With hybrid DFT (HSE06), we obtain for RuCrP [#62] an onset of strong absorption (10 per μm) of 1.197 eV, a reflectance at 589 nm of 53.95 %, a refractive index at 589 nm of 4.912, an extinction coefficient at 589 nm of 2.777, a refractive index at 193 nm of 1.966 and an extinction coefficient at 193 nm of 2.011.
Calculations on Al4AuCuY6 [#139] with DFT (r2SCAN) yield a density of 5.399 g/cm³, a mean distance to the nearest neighbour of 3.094 Å, a lattice constant a of 4.947 Å, a lattice constant c of 22.67 Å and a mean distance from the Y site to its first shell of neighbours of 3.267 Å.
With hybrid DFT (HSE06), we obtain for Sr4AsBr5 [C2/m] a calculated smallest direct gap of 2.710 eV.
As measured, unstrained C7H5NO5 (P-1) has a volume of 9.91 Å³/atom (120 K, diffraction). Calculations on C7H5NO5 [#2] ((100)-plane biaxial strain: -0.8%) with rVV10 yield a volume of 9.6 Å³/atom.
With HSE06+D3(BJ), we obtain for ordered In2SSe1.5Te0.5 [#6] (at 1.5 gigapascals) an onset of strong absorption (10 per μm) of 2.437 eV, a reflectance at 589 nm of 29.27 %, a refractive index at 589 nm of 3.331, an extinction coefficient at 589 nm of 0.283, a refractive index at 193 nm of 2.009 and an extinction coefficient at 193 nm of 2.077.
With PET-OMat-S (machine-learned potential), we obtain for In4ZnP4Se [#160] ((0001)-plane biaxial strain: +2.4%) an energy relative to the unstrained cell of 10.89 meV/atom and a mean in-plane stress, positive in tension of 2.732 GPa.
Calculations on Ti4Mo3 [C2/m] (+3% biaxial strain in the (100) plane) with SevenNet-l3i5 (machine-learned potential) yield a volume of 16.3 Å³/atom.
Measurements on unstrained SiO2 (P42/mnm) find an optical gap of 8.75 eV (single crystal, 290 K, optical absorption threshold). With hybrid DFT (HSE06), we obtain for beta-tridymite SiO2 (+1.5% [11-20]/[0001] shear strain) a calculated smallest direct gap of 7.184 eV, an energy relative to the unstrained cell of 0.586 meV/atom and a shear stress of 0.740 GPa.
With BEEF-vdW, we obtain for CuCo4 [#166] (remark: doubtful: it includes the strain energy of another functional's geometry) a formation energy of 0.08 eV/atom.
Calculations on NbPSe [#129] with DFT (PBEsol) yield a density of 6.380 g/cm³, a mean distance to the nearest neighbour of 2.553 Å, a lattice constant a of 3.399 Å, a lattice constant c of 9.140 Å and a mean distance from the Nb site to its 9 nearest neighbours of 2.713 Å.
Calculations on Ni4Au3 [#12] (collinear AFM, moments changing sign from one (010) plane to the next) with AM05 yield a density of states within about 0.4 eV of the Fermi level of 1.987 states/eV per atom and a largest spin moment on one atom of 0.005 μB.
With PBE0@PBE, we obtain for Zr3SnPb2O9 [#123] a calculated smallest direct gap of 3.829 eV.
With hybrid DFT (HSE06), we obtain for ScHgCsCl6 [#149] an elastic constant C33 of 15.14 GPa, an elastic constant C44 of 5.13 GPa, a Poisson's ratio (Hill average) of 0.368, a longitudinal speed of sound in a polycrystal of 2.563 km/s, a transverse speed of sound in a polycrystal of 1.172 km/s and an elastic Debye temperature of 120.7 K.
With HSE12, we obtain for CoPtMn2 [I-4m2] a magnetic moment of 2.74 μB/atom.
With MACE-MPA-0 (machine-learned potential), we obtain for MnZr2Si2 [#12] a volume of 16.5 Å³/atom.
Calculations on AlPt6Y2 [#12] (+1.5% biaxial strain in (001), no Poisson relaxation) with DFT (PBEsol) yield a density of states within about 0.2 eV of the Fermi level of 0.440 states/eV per atom, an energy relative to the unstrained cell of 9.988 meV/atom and a mean in-plane stress, positive in tension of 5.869 GPa.
With DFT (r2SCAN), we obtain for La2Cu3ZnSn4 [P-4m2] a density of states within about 0.2 eV of the Fermi level of 0.294 states/eV per atom.
Calculations on Pd3BaGe [#107] with DFT (PBEsol) yield a formation energy of -0.59 eV/atom.
Calculations on BiInHg2Sr [#12] ((010)-plane biaxial strain: +2%) with HSEsol yield a density of states within about 0.2 eV of the Fermi level of 0.174 states/eV per atom.
Calculations on Zr5RuN5 [#12] with DFT (r2SCAN) yield a volume of 12.8 Å³/atom.
Calculations on Ni2PtSi4 [#166] with DFT (LDA) yield a formation energy of -0.56 eV/atom.
With MVS, we obtain for Tl6OSe2 [#164] an electron effective mass of 0.18 m_e.
With WC, we obtain for Cd2Ca3Ge4 [#12] a density of states within about 0.2 eV of the Fermi level of 0.200 states/eV per atom.
With hybrid DFT (HSE06), we obtain for C14H18Br2At2N2 [#2] (remark: doubtful) an electron effective mass of 4.20 m_e.
With AFQMC, we obtain for Ca2Se3 [#2] a cohesive energy of 3.964 eV/atom.
With PET-OMat-S (machine-learned potential), we obtain for Y2HfO5 [Cmcm] (+2.4% biaxial strain in the (001) plane, other dimensions held) an energy relative to the unstrained cell of 18.37 meV/atom and a mean in-plane stress, positive in tension of 7.363 GPa.
Calculations on T′-CuLa2O4 [#139] with DFT (r2SCAN) yield a density of states within about 0.2 eV of the Fermi level of 0.107 states/eV per atom.
Calculations on HfNb3Co8Al4 [Pm-3m] with MACE-MPA-0 (machine-learned potential) yield a volume of 13.2 Å³/atom.
Calculations on Zr3S3Se2Te [#8] with r²SCAN+D3(BJ) yield a calculated band gap of 0.21 eV.
With hybrid DFT (HSE06), we obtain for CsNiRhCl6 [P-31m] (+4.5% shear strain between [11-20] and [1-100]) a largest spin moment on one atom of 1.511 μB.
Calculations on RhCo6 [#12] with MACE-MPA-0 (machine-learned potential) yield a formation energy of 0.04 eV/atom.
With CHGNet 0.3.0 (machine-learned potential), we obtain for YCaB2S6 [#148] (at 1.5 gigapascals) a volume of 21.8 Å³/atom.